GGA-PBE predicts that B20 CoSi ((001) in-plane biaxial strain of +3%) has a ρ_calc of 6.405 g cm⁻³, a mean distance to the closest neighbouring atom of 2.305 Å, a shortest bond length from Co to its first coordination sphere of 2.305 Å, a first-shell Co bond distance (max.) of 2.779 Å and an ε_zz (z normal to the (001) plane) of -2.114 %. In experiments on unstrained CoSi (P213), the density is 6.56 g/cm³ (300 K).
GGA-PBE predicts that Pb2ZrHfO6 in Fm-3m has a ρ_calc of 8.933 g cm⁻³, a mean distance to the closest neighbouring atom of 2.252 Å, a cell length a of 8.340 Å and an average distance from the Hf site to its 6 nearest neighbors of 2.075 Å.
GGA-PBEsol predicts that YSc2In3N6 in C2 has a ρ_calc of 6.759 g cm⁻³, a mean distance to the closest neighbouring atom of 2.271 Å, a cell length a of 5.709 Å, a lattice parameter b of 9.771 Å, a lattice constant c of 5.679 Å and a conventional unit-cell parameter β of 109.6 degrees.
GGA-PBE gives CdSc2PbO6 in P-6m2 a ρ_calc of 5.963 g cm⁻³, a mean distance to the closest neighbouring atom of 2.121 Å, a cell length a of 3.617 Å, a lattice constant c of 12.42 Å and an average distance from the Cd site to its 5 nearest neighbors of 2.208 Å.
GGA-PBE predicts that ZnSc2Se4 in I-42m has a ρ_calc of 3.844 g cm⁻³, a mean distance to the closest neighbouring atom of 2.523 Å, a cell length a of 5.983 Å, a lattice constant c of 11.37 Å and an average distance from the Sc site to its 4 nearest neighbors of 2.588 Å.
r²SCAN predicts that Ga3ScO6 in R32 has a ρ_calc of 5.724 g cm⁻³, a mean distance to the closest neighbouring atom of 1.955 Å, a cell length a of 5.069 Å and a lattice constant c of 27.39 Å.
r²SCAN gives CSi2O6 in C222 a ρ_calc of 2.635 g cm⁻³, a mean distance to the closest neighbouring atom of 1.475 Å, a cell length a of 4.878 Å, a lattice parameter b of 8.100 Å, a lattice constant c of 5.237 Å and an average distance from the C site to its 4 nearest neighbors of 1.372 Å.
rev-vdW-DF2 predicts that Hf2PtS2Se4 in P3m1 has a ρ_calc of 7.564 g cm⁻³, a mean distance to the closest neighbouring atom of 2.571 Å, a cell length a of 3.683 Å, a lattice constant c of 17.42 Å and an average distance from the Hf site to its 6 nearest neighbors of 2.638 Å.
r²SCAN predicts that K2GeBr6 in P21/c has a ρ_calc of 3.699 g cm⁻³, a mean distance to the closest neighbouring atom of 2.688 Å, a cell length a of 7.334 Å, a lattice parameter b of 7.372 Å, a lattice constant c of 12.74 Å and a conventional unit-cell parameter β of 124.8 degrees.
GGA-PBE gives chalcopyrite MgSiAs2 a ρ_calc of 3.486 g cm⁻³, a mean distance to the closest neighbouring atom of 2.449 Å, a cell length a of 5.968 Å, a lattice constant c of 10.82 Å and an average distance from the As site to its 2 nearest neighbors of 2.386 Å. As measured, it has a = 5.908, c = 10.6 Å.
GGA-PBEsol gives Ni2CuSn in Fm-3m a ρ_calc of 9.698 g cm⁻³, a mean distance to the closest neighbouring atom of 2.554 Å, a cell length a of 5.898 Å and an average distance from the Ni site to its 8 nearest neighbors of 2.554 Å. In the lab, it shows a = 5.932 Å (diffraction).
PBE+D3(BJ) predicts that CaSn2ZnO4 in P4mm has a ρ_calc of 5.607 g cm⁻³, a mean distance to the closest neighbouring atom of 2.154 Å, a cell length a of 3.969 Å, a lattice constant c of 7.650 Å and an average distance from the Ca site to its 4 nearest neighbors of 2.266 Å.